First-principles data

Within r2SCAN, hexagonal Hf2CPo (space group P63/mmc) is found to have a magnetization M of 0.0 μB per atom.

orthorhombic Ti3Sn7O20 (space group Cmmm) was studied in r2SCAN, where its formation energy from the elements equals -2.3 eV/atom.

orthorhombic Be3SeS2 (space group Cmc21) was studied in HSE06, where its average volume per atom equals 15 A^3/atom.

orthorhombic Si5As2 (space group Cmcm) was studied in a learned potential, Reuss's bound at 300 K, on a structure that the potential relaxed and DFT didn't, where its bulk modulus in the Reuss approximation at 300 K computed with a machine-learned force field equals 54.2 GPa.

Within PBEsol, monoclinic Li2MgSc4Si8O24 (space group C2/m) is found to have a formation energy from the elements of -3.0 eV/atom.

Within Boltzmann equation in r2SCAN+rVV10, monoclinic NbSe2I2 (space group C2/m) (temperature: 300) is found to have an isotropic average of the lattice thermal conductivity tensor at 300 K (Boltzmann transport, r2SCAN meta-GGA) of 2.66 W/m·K, a minimum over directions of the lattice thermal conductivity κl at 300 K from r2SCAN Boltzmann transport of 0.69 W/m·K, a lattice thermal conductivity anisotropy ratio κ_max/κ_min at 300 K (BTE, r2SCAN) of 6.07, a mean relative spectral width of the phonon modes at 300 K from Boltzmann transport theory at the r²SCAN level of 1.56 % and an off-diagonal share of the lattice thermal conductivity at 300 K from r2SCAN Boltzmann transport of 2.70 %.

As measured, CuP2 (P21/c) has a thermal conductivity of 4.66 W/(m K) (single crystal, in the basal plane, 300 K, less the electrons' part, steady-state comparative method). CuP2 (space group P21/c) (temperature: 300) was studied in Boltzmann equation in PET-MAD, on a structure that the potential relaxed and DFT didn't, where its off-diagonal fraction κOD/κL at 300 K (phonon Boltzmann transport, MLFF) equals 8.00 %, its proportion of heat-carrying phonon scattering due to 4-phonon interactions at 300 K (Peierls-Boltzmann equation, machine-learning force field) equals 21.0 %, its mean free path above which phonons carry half of the heat at 300 K (Boltzmann transport, machine-learned potential) equals 32.0 nm, its κ_lat (a axis, 300 K, MLIP-BTE) equals 2.76 W/m·K, its lattice thermal conductivity κb at 300 K from BTE calculations with an ML potential equals 2.13 W/m·K and its phonon thermal conductivity along the c axis at 300 K from the BTE with an ML potential equals 2.63 W/m·K.

rhombohedral Y3Sc4Se8 (space group R-3m) was studied in r2SCAN, for the best-conducting or the mean polarisation, where its ħω_p of the lowest plasmon (most conductive polarisation or polarisation average) equals 1.98 eV.

orthorhombic YW2O6 (space group Pmc21) was studied in r2SCAN, where its bulk modulus K equals 188 GPa.

Within r2SCAN, hexagonal BaNb3O6 (space group P6322) is found to have a shear elastic modulus of 59 GPa and a Young modulus of 152 GPa.

cubic LuPd3Se4 (space group Pm-3n) was studied in r2SCAN, where its shear elastic modulus equals 18 GPa and its Young modulus equals 50 GPa.

In the lab, Ag3Sn (Pmmn) shows a volume of 18.49 Å³/atom (diffraction). cubic Ag3Sn (space group Fm-3m) was studied in r2SCAN, where its average volume per atom equals 19 A^3/atom.

orthorhombic Ba3Pd2S (space group Cmmm) (spin-orbit: if heavy) was studied in r2SCAN, where its α²F-weighted log-average phonon energy from r2SCAN, including any correction for SOC equals 6.4 meV and its λ × mean-squared phonon energy equals 12 meV².

Ag3Zn3In (space group I4mm) was studied in r2SCAN, where its calculated density equals 8.98 g/cc, its energy relative to competing phases equals 63 meV/atom and its D(EF) equals 0.25 per eV per atom.

tetragonal Zn2AuGaTe4 (space group I-42m) (temperature: 300) was studied in Boltzmann equation in r2SCAN+rVV10, where its isotropic average of the lattice thermal conductivity tensor at 300 K (Boltzmann transport, r2SCAN meta-GGA) equals 1.62 W/m·K, its minimum over directions of the lattice thermal conductivity κl at 300 K from r2SCAN Boltzmann transport equals 1.32 W/m·K, its lattice thermal conductivity anisotropy ratio κ_max/κ_min at 300 K (BTE, r2SCAN) equals 1.35, its mean relative spectral width of the phonon modes at 300 K from Boltzmann transport theory at the r²SCAN level equals 3.30 % and its off-diagonal share of the lattice thermal conductivity at 300 K from r2SCAN Boltzmann transport equals 5.57 %.

Within r2SCAN+rVV10, the orthorhombic MgGaAsTe (0 1 0) surface (space group Pca21) is found to have a surface energy γ of 0.5 J m⁻².

the tetragonal CaSiN2 (1 1 0) surface (space group I-42d) was studied in r2SCAN, where its surface energy γ equals 1.6 J m⁻².

Within r2SCAN+DMFT at 600 K with no U on the anions and a fixed double counting, cubic CuFe4AlS8 (space group F-43m) (double counting: fixed, bands: r2scan, kelvin: 600, wavelength: 5000) is found to have an energy gap of the paramagnetic phase in the DMFT optical-response calculation of 0.0 eV, a DMFT reflectance at 5000 nm of 70 % and a share of incident solar energy absorbed by a flat surface in DMFT of 61 %.

Within r2SCAN+rVV10, triclinic MoSb2O6 (space group P-1) is found to have a calculated density of 5.77 g/cc, an energy relative to competing phases of -6 meV/atom and a cohesive energy of 4.96 eV/atom.

Within r2SCAN, orthorhombic LiCu2Mn6Te9 (space group Pmmn) is found to have a calculated density of 5.22 g/cc, an energy relative to competing phases of 65 meV/atom, a cohesive energy of 3.19 eV/atom and a D(EF) of 0.35 per eV per atom.

tetragonal TlLaIn4I8 (space group I-4) was studied in r2SCAN+rVV10, where its theoretical minimum direct energy gap equals 2.11 eV.

Pb2ZrTiO6 (space group R3m) was studied in DD-RSH-CAM with spin-orbit coupling, where its theoretical bandgap energy equals 4.1 eV.

cubic ZnIr2Se4 (space group Fd-3m) was studied in r2SCAN+rVV10, where its bulk modulus K equals 105 GPa.

As measured, TiTa2O7 (alloy, C2/m) has a refractive index of 2.29 (at 589 nm, spectroscopic ellipsometry). Within r2SCAN+U, of the electrons alone, at long wavelengths, monoclinic TiTa2O7 (space group C2/m) is found to have an optical birefringence of 0.081 and an index of refraction (n) of 2.164.